Computed values

compound & space group & case & method & calculated electronic band gap [eV] & lab value \\
\hline
rock-salt SrO & - & (001) biaxial strain, ε∥ = -3%, ε⊥ = 0 & HSE06@PBE & 4.91 & unstrained SrO (rock-salt, Fm-3m): band gap = 5.9 eV \\
rock-salt LiCl & Fm-3m & at 2 GPa & HSE03 & 7.96 & LiCl (Fm-3m) at ambient pressure: band gap = 9.33 eV \\
layered hexagonal MgMoN2 & - & - & GW (G₀W₀@PBE) & 1.28 & - \\
matlockite (PbFCl) & P4/nmm, #129 & - & PBE0@PBE & 5.24 & band gap = 5.2 eV (single crystal, reflection spectroscopy) \\
cubic VCoSi & F-43m, #216 & - & DFT (PBEsol) & 0.54 & - \\
α-NaFeO2-type NaInO2 & - & at the lattice parameters of CuInO2 & DFT (PBE) & 1.01 & unstrained NaInO2 (R-3m): band gap = 3.9 eV (powder) \\
antifluorite Li2S & Fm-3m & -1.2% biaxial strain in the (111) plane & HSE06@PBE & 4.29 & - \\
cubic TiNiSi & F-43m, #216 & - & MS2 & 0.80 & - \\
fluorite CdF2 & Fm-3m & at 3 GPa & r2SCAN meta-GGA & 3.86 & CdF2 (Fm-3m) at ambient pressure: band gap = 8.0 eV (approximate) \\
tetragonal IrS2 & P42/mnm, #136 & - & r2SCAN meta-GGA & 0.00 & IrS2 (Pnma): optical gap = 0.9 eV (298 K) \\
wurtzite ZnSe & P63mc & - & GW (G₀W₀@PBE) & 2.35 & band gap = 2.8 eV (wurtzite) \\
SrCd2As2 & P-3m1 & - & DFT-LDA & 0.17 & - \\
wurtzite GaP & P63mc & - & TASK & 2.33 & GaP (P63mc): band gap = 2.19 eV (nanostructure, film, 10 K, photoluminescence excitation) \\
2H-SiC & P63mc & -1.6% biaxial strain in the (11-20) plane & PBE0 & 3.87 & unstrained SiC (2H, P63mc): band gap = 3.2 eV \\
rhombohedral BAlN2 & R-3m, #166 & - & HSE06 hybrid DFT & 3.89 & - \\
MgBeSe2 & P3m1 & - & HSE06 hybrid DFT & 3.68 & - \\
wurtzite CdSe & P63mc & -3% biaxial strain in the (0001) plane, other dimensions held & r2SCAN+rVV10 & 1.15 & unstrained CdSe (hexagonal, P63mc): band gap = 1.74 eV \\
BaWO4 & I41/a & on the lattice of PbWO4 & HSE06@PBE & 6.38 & - \\
HfSiC2 & P3m1 & - & GLLB-SC & 2.38 & - \\
osbornite (TiN) & - & under an applied pressure of 6 GPa & DFT (PBE) & 0.00 & TiN (rock-salt (B1), Fm-3m) at ambient pressure: band gap = 0 eV (a metal, no gap) \\
orthorhombic HfZrNb2N4 & Cmmm, #65 & - & DFT (PBE) & 0.00 & - \\
CsAu & Pm-3m & - & GW (G₀W₀@PBE) & 1.87 & optical gap = 2.6 eV (CsCl type, 298 K) \\
w-AlN & - & - & DFT-LDA & 4.41 & band gap = 6.1 eV (direct) \\
trigonal SrZn2P2 & P-3m1, #164 & - & HSEsol & 1.37 & optical gap = 1.7 eV (an indirect gap, at an unstated temperature, from a diffuse-reflectance Tauc plot, on a powder) \\